Computed values

LDA+SOC predicts that an ultrathin sheet of rhombohedral tungsten(IV) sulfide (4-layer stack) (remark: doubtful) has an E$_{vac}$ − E$_{VBM}$ of 5.4 eV. Experimentally, WS2 (R3m) has an ionisation energy of 5.74 eV (film, 1 layer).
r²SCAN gives the point defect P$_{S}$ (site 2 of 2) in Ca$_5$SrS$_6$ in No. 12 (1 out of 24) (remark: doubtful: two programs disagree under PBEsol) a largest on-site spin moment of 0.608 μ_B.